{"formula": "Zr2V3W", "sg": "R-3m", "xc": "r2SCAN+rVV10", "V/N [Å³/atom]": 17}
{"formula": "CdO", "sg": "Fm-3m", "xc": "r2SCAN+D4", "remark": "doubtful: the gap is so narrow that the bands may be crossed or inverted", "calculated band gap [eV]": 0.1, "experiment": "optical gap = 2.5 eV (direct)"}
{"formula": "ScCuSi", "sg": "P63/mmc", "xc": "SevenNet-0 (machine-learned potential)", "second-order elastic constant C44 [GPa]": 43.81, "maximum zone-centre vibrational frequency of the computational cell [1/cm]": 308.6, "Poisson's ratio from the Hill-averaged bulk and shear moduli": 0.320, "isotropic aggregate VP [km s⁻¹]": 5.690, "speed of sound (shear waves, polycrystal) [km s⁻¹]": 2.929, "elastic-constant Debye temperature TD [K]": 387.8}
{"formula": "LaScAg2Cd2P4", "sg": "P3m1", "case": "2 + 2 superlattice", "xc": "hybrid DFT (HSE06)", "conduction-band effective mass [m_e]": 0.50}
{"formula": "SrNiCuAu", "sg": "Pc", "case": "m/n superlattice, m = 2, n = 2", "xc": "DFT-PBEsol", "remark": "doubtful: the average over energy may be far from the value at the Fermi level itself, and can even change the other way", "density of states within about 0.4 eV of the Fermi energy [states/eV per atom]": 0.556}
{"formula": "In2Ag3Au3Sb2", "sg": "P21/m", "case": "m/n superlattice, m = 2, n = 2", "xc": "DFT (r2SCAN)", "calculated band gap [eV]": 0.0}
{"formula": "ordered Mg0.5Zn0.5O", "sg": "P3m1", "case": "m/n superlattice, m = 2, n = 2", "xc": "DFT-PBEsol", "bulk elastic modulus [GPa]": 131}
{"formula": "KGdSeS", "sg": "P2/m", "xc": "DFT-PBEsol", "V/N [Å³/atom]": 27}
{"formula": "Pt4NiCu3", "sg": "P4/mmm", "xc": "DFT (LDA)", "V/N [Å³/atom]": 13}
{"formula": "LaZrScSi", "sg": "Amm2", "case": "1 + 1 superlattice", "xc": "HISS", "calculated band gap [eV]": 0.0}
{"formula": "Zr2CuAsP", "sg": "P3m1", "case": "m/n superlattice, m = 2, n = 2", "xc": "optB88-vdW", "calculated band gap [eV]": 0.0}
{"formula": "YGaGe", "sg": "P2/m", "case": "m/n superlattice, m = 1, n = 1", "xc": "DFT-PBEsol", "E_form [eV/atom]": -0.6}
{"formula": "CaCo2SiGe", "sg": "I4mm", "xc": "DFT (r2SCAN)", "density of states within about 0.4 eV of the Fermi energy [states/eV per atom]": 0.449}
{"formula": "PtCo3", "sg": "Pm-3m", "xc": "MACE-MPA-0 (machine-learned potential)", "V/N [Å³/atom]": 12}
{"formula": "Mg2TaPd3", "sg": "P4/mmm", "xc": "TM", "remark": "doubtful: it includes the strain energy of another functional's geometry", "E_form [eV/atom]": -0.5}
{"formula": "BaAg2ZnGe", "sg": "Imm2", "xc": "HSEsol", "V/N [Å³/atom]": 23}
{"formula": "NaLiPbGeBr3Cl3", "sg": "R3", "case": "m/n superlattice, m = 1, n = 1", "xc": "DFT-PBEsol", "mh* (harmonic average over directions) [m_e]": 1.016}
{"formula": "calcium disilicide", "sg": "I41/amd", "xc": "PET-OMat-S (machine-learned potential)", "bulk elastic modulus [GPa]": 63}
{"formula": "manganese tungstate", "sg": "P2/c", "xc": "HISS", "remark": "not the ground state", "mh* (harmonic average over directions) [m_e]": 1.025, "maximum spin magnetic moment on a single atom [μB]": 4.427, "experiment": "ordered moment = 4.6 μB (for Mn, at a low temperature, by neutron powder diffraction, on a polycrystal)"}
{"formula": "SrY2Se2S2", "sg": "P2/m", "case": "m/n superlattice, m = 1, n = 1", "xc": "hybrid DFT (HSE06)", "calculated density [g cm⁻³]": 4.009, "mean NN distance [angstrom]": 2.792, "lattice constant a [angstrom]": 6.879, "lattice constant b [angstrom]": 4.122, "cell parameter along the c axis [angstrom]": 7.349, "β angle of the conventional unit cell [degrees]": 104.3}
{"formula": "RhSiS", "sg": "P21/c", "xc": "MACE-MPA-0 (machine-learned potential)", "elastic-constant Debye temperature TD [K]": 371.1}
{"formula": "SrLiBiTe3", "sg": "P21/m", "xc": "TASK", "calculated band gap [eV]": 2.0}
{"formula": "NbCrB3", "sg": "Amm2", "case": "m/n superlattice, m = 1, n = 1", "xc": "SevenNet-l3i5 (machine-learned potential)", "bulk elastic modulus [GPa]": 275}
{"formula": "GdCuSi", "sg": "P63/mmc", "xc": "DFT-PBEsol", "E_form [eV/atom]": -0.7}
{"formula": "Ir2Sn2SeS", "sg": "Pc", "case": "m/n superlattice, m = 2, n = 2", "xc": "hybrid DFT (HSE06)", "calculated density [g cm⁻³]": 10.50, "mean NN distance [angstrom]": 2.459, "lattice constant a [angstrom]": 6.311, "lattice constant b [angstrom]": 6.266, "cell parameter along the c axis [angstrom]": 6.335, "β angle of the conventional unit cell [degrees]": 112.3}
{"formula": "Ni3HgGa2", "sg": "P4/mmm", "xc": "DFT-PBEsol", "V/N [Å³/atom]": 13}
{"formula": "TiRu", "sg": "P4/nmm", "xc": "DFT-PBEsol", "density of states within about 0.4 eV of the Fermi energy [states/eV per atom]": 0.884}
{"formula": "ordered AgBr0.5I0.5", "case": "two-dimensional crystal, bilayer, parallel stacking, I above a hollow site", "xc": "r2SCAN+D3(BJ)", "lattice constant a [angstrom]": 4.385, "mean NN distance [angstrom]": 2.775, "distance between the outermost atomic planes [angstrom]": 11.15, "spacing d between monolayer centers in the bilayer [angstrom]": 7.086}
{"formula": "La2Y2Mg2AlGa", "sg": "Pma2", "case": "m/n superlattice, m = 2, n = 2", "xc": "PET-OMat-S (machine-learned potential)", "E_form [eV/atom]": -0.3}
{"formula": "SnPbBiSbO4Cl2", "sg": "Cm", "case": "m/n superlattice, m = 2, n = 2", "xc": "MACE-MPA-0 (machine-learned potential)", "bulk elastic modulus [GPa]": 41}
{"formula": "orthorhombic copper germanium selenide", "sg": "Imm2", "xc": "DFT (r2SCAN)", "V/N [Å³/atom]": 22, "experiment": "Cu2GeSe3 (Cc): volume = 21.48 Å³/atom (293 K, diffraction)"}
{"formula": "LaCuHgAu", "sg": "C2/m", "case": "m/n superlattice, m = 2, n = 2", "xc": "DFT-PBEsol", "V/N [Å³/atom]": 22}